DFT results

Crystal; Space group; Case; Functional; Remark; Result; experiment
F2 Mn2 O1 Sr2 Te2; #139; -; r2SCAN+rVV10; -; maximum spin magnetic moment on a single atom 4.130 μ_B; -
K6 O2 S1; #162; -; DFT (r2SCAN); -; volume 30.7 A^3/atom; -
In2PAs; P3m1; -; HISS; without LO-TO splitting; ω_max(Γ) 347 cm⁻¹; -
Ag1 Au1 Ba1 Ge1 Sn1; #5; -; HISS+SOC; doubtful: the cell and its end members may not have kept one structure; ΔH_mix relative to BaAuAgGe2 (I-4m2) and BaAuAgSn2 (I-4m2) 8.918 meV/atom; -
C4 Ge3 Ti1; #160; -; SCAN+rVV10; -; volume 12.2 A^3/atom; -
Pb3HgSTe3; Pm; -; DD-r2SCANH+SOC; -; computed band gap 1.04 eV; -
Ba4 P1 Pt1; #10; biaxial ε∥ = +1%, (010) plane; DFT (r2SCAN); -; "unit cell dimension a 7.963 angstrom; lattice constant b 4.603 angstrom; lattice constant c 8.110 angstrom; crystal density 4.331 g cm⁻³; average nearest-neighbor distance ⟨dNN⟩ 3.147 angstrom; d_min(P–first shell) 3.162 angstrom"; -
Zn2SnO4; Cmmm; -; rSCAN; doubtful: it includes the strain energy of another functional's geometry; formation energy -1.73 eV/atom; -
As1 La1 O6 Pt1; #149; -; DFT (r2SCAN); -; formation energy -1.89 eV/atom; -
Al1 As2 B3 P2; #156; biaxial ε∥ = +1%, (0001) plane; WC+SOC; -; N(E) within ~0.2 eV of EF 0.119 states/eV per atom; -
N1 O1 Se2; #2; at 0.5 GPa; rVV10; -; volume 18.8 A^3/atom; -
Al1 Ca1 In5; #123; -; AM05; -; formation energy -0.14 eV/atom; -
As2 In4 P1 Sb1; #160; -; DFT (LDA); -; computed band gap 0.00 eV; -
rhenium diboride; #166; -; PET-OMAD-S (machine-learned potential); -; volume 8.8 A^3/atom; ReB2 (P63/mmc): volume = 9.08 Å³/atom (diffraction)
Al1 Cs2 H6 Na1; #225; -; SevenNet-0 (machine-learned potential); -; volume 16.4 A^3/atom; -
B1 In1 N1 P1; #160; -; DFT (r2SCAN); without LO-TO splitting; ω_max(Γ) 946 cm⁻¹; -
Hg1 La1 O1 P1; #129; -; hybrid DFT (HSE06); -; lowest zone-centre optic mode frequency (negative when imaginary) 28.78 cm⁻¹; -
BaSrLaNbO6; Cm; -; DFT (r2SCAN); -; highest Γ-point phonon frequency of the simulation cell 758.4 cm⁻¹; -
Al2 Ga3 In1 P6; #156; -; DFT-PBEsol; -; "aggregate shear-wave velocity VS 3.480 km s⁻¹; Debye temperature ΘD from the average sound velocity 417.4 K"; -
Be1 Cd2 Mg1 S1 Se3; #6; -; DFT-PBEsol; -; lowest zone-centre optic mode frequency (negative when imaginary) 25.08 cm⁻¹; -
Ag1 In1 S4 Zn2; #121; -; hybrid DFT (HSE06); -; formation energy -0.75 eV/atom; -
Bi1 Cd2 O6 Y1; #146; -; PET-OMat-S (machine-learned potential); -; bulk elastic modulus 126 GPa; -
Ag2 Cd1 Se1 Si1 Te3; #8; -3.6% equibiaxial strain in (100), other strain components zero; hybrid DFT (HSE06); -; "average nearest-neighbor distance ⟨dNN⟩ 2.488 angstrom; d_min(Si–first shell) 2.266 angstrom; maximum first-shell Si–neighbour separation r_max 2.514 angstrom"; -
C3 Ge7; #44; -; DFT-PBEsol; -; N(E) within ~0.2 eV of EF 0.145 states/eV per atom; -